shandite Ni3Sn2S2, at 2.5 GPa by r2SCAN → volume per atom 15.8 A^3/atom [measured: Ni3Sn2S2 (R-3m) at ambient pressure: volume 16.25 Å³/atom (diffraction)]
BeCl2 (beryllium dichloride) (P3_121) by PBEsol → mass density 2.159 g/cm3, avg. NN distance rNN 2.025 Å, cell length a 5.714 Å, length of lattice vector c 6.522 Å, average distance from the Cl site to its 2 nearest neighbors 2.031 Å [measured: BeCl2 (α' (metastable, orthorhombic body-centred, SiS2 type), Ibam): density 1.899 g/cm³]
Ir (iridium) by SevenNet-l3i5 (machine-learned potential) → volume per atom 14.6 A^3/atom [measured: volume 14.15 Å³/atom (diffraction)]
B2AsSb (P-4m2), +1% biaxial strain in the (100) plane by PBEsol → incompressibility 112 GPa
AlB3N4 (P-43m) by PBEsol → formation energy per atom -1.11 eV atom⁻¹
D022 vanadium trialuminide, at 6 GPa by r2SCAN → cell length a 3.693 Å, length of lattice vector c 8.124 Å, mass density 3.954 g/cm3, avg. NN distance rNN 2.611 Å, shortest Al nearest-neighbour distance 2.611 Å, longest center-to-vertex distance in the Al coordination polyhedron 2.745 Å [measured: VAl3 (I4/mmm) at ambient pressure: a = 3.78, c = 8.321 Å (diffraction)]
rock-salt zirconium(IV) carbide by PBE → DOS near EF (about ±0.2 eV) 0.151 states/eV per atom, mean carrier speed at the Fermi energy 5.640 10⁵ m/s, intraband plasma frequency ωp (isotropic average) 3.173 eV, ρ0λ averaged over transport directions 31.30 10⁻¹⁶ Ω m²
Be (P63/mmc), at 10 GPa by PBEsol → DOS near EF (about ±0.2 eV) 0.056 states/eV per atom, intraband plasma frequency ωp (isotropic average) 5.812 eV, intraband plasma energy for polarisation parallel to the basal plane 6.235 eV, Drude plasma energy ħω_p along the c axis 4.857 eV, ρ0λ averaged over transport directions 18.70 10⁻¹⁶ Ω m², in-plane ρλ product 16.59 10⁻¹⁶ Ω m²
ScYN2 (R3m) by PBEsol → GH 33.31 GPa, VRH Young's modulus 92.10 GPa, elastic stiffness c11 191.4 GPa, elastic stiffness c12 103.2 GPa, elastic stiffness c13 92.44 GPa
ordered CdS0.5Se0.5 (P-4m2), -1% uniaxial strain along [001] by rev-vdW-DF2 → me* 0.07 m0
rock-salt scandium monoarsenide by PBEsol → cell length a 5.411 Å, mass density 5.027 g/cm3, avg. NN distance rNN 2.705 Å, shortest Sc nearest-neighbour distance 2.705 Å, longest center-to-vertex distance in the Sc coordination polyhedron 2.705 Å [measured: a = 5.487 Å (NaCl type)]
NaZnSb (sodium zinc antimonide) (P4/nmm) by PBEsol → DOS near EF (about ±0.2 eV) 0.106 states/eV per atom, intraband plasma frequency ωp (isotropic average) 1.773 eV, intraband plasma energy for polarisation parallel to the basal plane 2.138 eV, Drude plasma energy ħω_p along the c axis 0.542 eV, ρ0λ averaged over transport directions 83.61 10⁻¹⁶ Ω m², in-plane ρλ product 60.20 10⁻¹⁶ Ω m²